First-principles data

[PBE+D3] rhombohedral Sb₂Se₂Te in R3̄m, +2% biaxial strain parallel to (0001): total energy per atom referenced to zero strain = 5.724 meV per atom, mean biaxial stress (tension positive) = 1.488 GPa
[Tersoff (force field)] diamond cubic elemental silicon in Fd3̄m: volume = 20 A^3/atom [observed: volume 20.02 Å³/atom (300 K, diffraction)]
[GGA-PBE] orthorhombic TiTa₃NbC₅ in Imm2, +1.5% [001] uniaxial strain, lateral dimensions fixed: near-Fermi-level density of states (DOS, window half-width ≈ 0.2 eV) = 0.318 states/eV per atom, total energy per atom referenced to zero strain = 4.239 meV per atom, longitudinal stress in uniaxial tension (+) or compression (−) = 8.238 GPa
[r²SCAN] orthorhombic HfNbTi₂Si₄ in Pmmm, under an applied pressure of 7.5 GPa: volume = 15 A^3/atom
[PBE+D3] 3C-SiC in F-43m, -1.5% biaxial strain in the (111) plane: m_h* (harmonic average over directions) = 0.509 m_e, total energy per atom referenced to zero strain = 9.702 meV per atom, mean biaxial stress (tension positive) = -9.369 GPa [observed: unstrained SiC (3C, F-43m): hole mass 0.45 m_e]
[PBE0@PBE] monoclinic ordered BiTa₀.₅Nb₀.₅O₄ in Pm, -1.5% [100] uniaxial strain: calculated E_gap = 4.1 eV
[GGA-PBEsol] PdNiSi2 in P4mm: c13 = 135.5 GPa, c33 = 334.0 GPa, c44 = 101.2 GPa, VRH Poisson's ratio = 0.389
[PBE+D3(BJ)] trigonal AuGaS₂ in P3m1: near-Fermi-level density of states (DOS, window half-width ≈ 0.2 eV) = 0.496 states/eV per atom
[RPBE] rhombohedral PbVN₂ in R3̄m, under an applied pressure of 8 GPa (remark: doubtful): near-Fermi-level density of states (DOS, window half-width ≈ 0.2 eV) = 0.358 states/eV per atom
[DFT-LDA] tetragonal ZnBiAlS₄ in I4̄: calculated lowest direct bandgap = 1.776 eV
[GGA-PBE] cubic LiCd in Pm3̄m, under an applied pressure of 1 GPa: c44 = 35.39 GPa, VRH Poisson's ratio = 0.269
[EAM (force field)] orthorhombic TaW in Cmmm, +2.4% biaxial strain parallel to (001): lowest optical-branch frequency at the BZ center (negative for an imaginary mode) = 102.0 cm⁻¹
[MACE-MPA-0 (machine-learned potential)] trigonal PdNiSi in P3m1: volume = 13 A^3/atom
[GGA-PBEsol] trigonal GaAl₂As₃ in P3m1, +0.8% [11̄00] uniaxial strain (remark: without LO-TO splitting): highest optical phonon frequency at Γ = 368 cm⁻¹
[RPBE] beta-cobalt metal: Debye temperature (elastic) = 482.9 K [observed: Debye temperature 410 K (cubic)]
[GGA-PBEsol] GaAlO3 in R3c: calculated lowest direct bandgap = 3.649 eV [observed: GaAlO3 (alloy, R-3c): band gap 6.45 eV (film, XPS energy-loss onset)]